mBEEF gives NbVRu (space group No. 107) a cell volume per atom of 14.7 Å^3/atom.
vdW-DF3-opt1 predicts that Ti3InN (space group Pm-3m) (-2% biaxial strain in the (001) plane) (remark: doubtful) has a total energy per atom referenced to zero strain of 3.263 meV/atom.
r2SCAN meta-GGA gives VRuAgZn (space group No. 216) a cell volume per atom of 14.4 Å^3/atom.
PET-OMat-S (machine-learned potential) predicts that CaTiPt₂Sn (space group No. 119) has a formation energy from the elements of -0.79 eV/atom.
DD-PBE0+SOC gives HfTiO₄ (space group No. 109) (uniaxial strain ε = +1.2% along [001]) a calculated Eg^dir of 4.239 eV.
DFT (PBEsol) gives Si₂SeS₃ (space group No. 5) a cell volume per atom of 22.6 Å^3/atom.
r2SCAN meta-GGA gives Cs2Ag3H5 (space group C2/m) (remark: doubtful) an electron effective mass of 1.00 m0.
HISS gives WMoIrCo (space group Pmmm) a calculated Eg of 0.00 eV.
mTASK predicts that Zn₃Al₂Te₆ (space group No. 146) has an electron effective mass of 0.21 m0.
HISS predicts that SrAg₂GaS₄ (space group No. 121) has an electronic DOS in a window of about ±0.2 eV centered on the Fermi energy of 0.314 states/eV per atom.
HSE12 predicts that Sr₂PbSnO₆ (space group No. 14) (at a pressure of 8 GPa) has a calculated Eg of 3.17 eV.
SevenNet-0+D3(BJ) (machine-learned potential) gives CsZnSb (space group P63/mmc) (remark: without LO-TO splitting) a top zone-centre optical mode of 163 cm^-1.
HSE06 hybrid DFT gives LaNi₂Ge₂ (space group No. 139) a lowest zone-center optical phonon frequency (negative if imaginary) of 31.82 cm^-1.
HSE06+D3 gives CaAgSeCl (space group No. 166) (remark: without LO-TO splitting) a top zone-centre optical mode of 259 cm^-1.
MACE-MPA-0+D3(BJ) (machine-learned potential) gives Ca₃SSe₂ (space group No. 164) a compression modulus of 56 GPa.
HSE06 hybrid DFT gives TaVSe₅ (space group No. 2) a calculated Eg of 0.00 eV.
rev-vdW-DF2 gives Hg₃STe₂ (space group No. 44) a cell volume per atom of 33.3 Å^3/atom.
HSE06 hybrid DFT predicts that NiCuPb2 (space group P-3m1) has a formation energy from the elements of 0.07 eV/atom.
DFT (PBEsol) gives LiTlZrF₆ (space group No. 149) (lattice fixed to that of LiTlTiF₆) (remark: without LO-TO splitting) a top zone-centre optical mode of 581 cm^-1.
DFT (PBEsol) gives HgP₂ (space group No. 33) (uniaxially strained by +1.5% along [001], zero transverse strain) a total energy per atom referenced to zero strain of 1.461 meV/atom and a σ_uniaxial (tensile > 0) of 1.377 GPa.
r2SCAN meta-GGA gives AgLaCoAl2 (space group P4/mmm) (on the lattice of MgLaCoAl2) a net magnetization of 0.20 Bohr magnetons per atom.
DFT (PBEsol) gives Ba₄CaO₅ (space group No. 87) an average high-frequency dielectric constant of 4.280, a direction-averaged n(0) of 2.069 and an optical anisotropy Δn (ne − no) of 0.004.
Experimentally, Ta2O5 (phase not stated) has a density of 8.02 g/cm³. r2SCAN meta-GGA predicts that Ta₂O₅ (space group No. 65) has an a of 3.838 angstrom, a cell length b of 13.03 angstrom, a length of lattice vector c of 3.858 angstrom, a density ρ of 7.604 g/cm³ and an average nearest-neighbor distance of 1.933 angstrom.
As measured, Si (Fd-3m) has a volume of 20.02 Å³/atom (300 K, diffraction). DFT-LDA predicts that hexagonal diamond Si (space group P63/mmc) has a cell volume per atom of 19.6 Å^3/atom.